[r2SCAN] tetragonal O5 Pb1 Sr4 (space group I4/mmm, tetragonal): formation enthalpy = -2.64 eV/atom
[PBEsol] SnSbSe2 (space group P21/m): formation enthalpy = -0.25 eV/atom
[PET-OMat-S (machine-learned potential)] tetragonal Mn1 Pd6 Sc1 (space group P4/mmm, tetragonal): formation enthalpy = -0.54 eV/atom
[HSE06] cubic potassium hexabromotellurate, -3% uniaxial strain along [001]: calculated band gap = 2.49 eV; vs lab value: unstrained K2TeBr6 (P21/c): optical gap 2.17 eV (optical)
[PBEsol] ilmenite zinc metastannate: mh* (harmonic average over directions) = 2.509 m_e
[PBEsol] 36H-silicon carbide, -2.25% biaxial strain in the (0001) plane, other dimensions held: effective mass of electrons = 0.53 m_e; vs lab value: unstrained SiC (phase not stated): electron mass 0.6 m_e
[r2SCAN+D3(BJ)] triclinic Mg1 O8 Sb4 (space group P-1, triclinic): formation enthalpy = -1.58 eV/atom
[r2SCAN] rhombohedral Se3 Ti2 (space group R-3m, rhombohedral) (remark: doubtful: it includes the strain energy of another functional's geometry): formation enthalpy = -1.22 eV/atom
[PBEsol] Si4SO7 (space group R3): cell volume per atom = 9.1 A^3/atom
[LDA] NiAs-type vanadium monosulfide: mean density of states in a window of roughly ±0.2 eV centred on EF = 0.701 states/eV per atom, average electron speed at the Fermi level = 3.824 10⁵ m/s
[r2SCAN] tetragonal Al5 Ir1 Ni3 Ru1 (space group P4mm, tetragonal), +1% biaxial strain in the (001) plane (remark: doubtful): strain energy per atom = 1.729 meV per atom
[MGGAC] triclinic O11 Sc2 Si4 (space group P-1, triclinic), at 6 GPa: effective mass of electrons = 1.20 m_e